r²SCAN gives baddeleyite-type NbNO (under biaxial strain of +0.5% in the (010) plane) a lattice constant a of 5.007 Å, a lattice constant b of 5.023 Å, a lattice constant c of 5.222 Å, a density of 6.307 g/cm³, a mean distance to the nearest neighbour of 2.006 Å and a shortest distance from N to its first shell of neighbours of 2.045 Å. As measured, NbNO (P21/c) has a = 4.97, b = 5.033, c = 5.193 Å (298 K, X-ray diffraction, on the paper's own axes). rVV10 gives Co1 Ni1 S2 (space group P$\bar{4}$m2) a lattice constant a of 3.689 Å, a lattice constant c of 4.898 Å, a density of 4.529 g/cm³, a mean distance to the nearest neighbour of 2.232 Å, a shortest distance from S to its first shell of neighbours of 2.232 Å and a longest distance from S to its first shell of neighbours of 2.232 Å. r²SCAN predicts that Ba2 Cu2 Rh1 (space group R$\bar{3}$m) has a lattice constant a of 4.342 Å, a lattice constant c of 28.37 Å, a density of 5.427 g/cm³ and a mean distance to the nearest neighbour of 2.686 Å. r²SCAN gives rhombohedral LaFeO$_3$ (under biaxial strain of -1.2% in the (0001) plane) a lattice constant a of 5.544 Å, a lattice constant c of 13.54 Å, a density of 6.709 g/cm³, a mean distance to the nearest neighbour of 2.074 Å, a shortest distance from Fe to its first shell of neighbours of 1.995 Å and a longest distance from Fe to its first shell of neighbours of 1.995 Å. In the lab, unstrained LaFeO3 (orthorhombic perovskite, Pbnm, Pnma) shows a density of 6.705 g/cm³ (powder, XRD Rietveld refinement).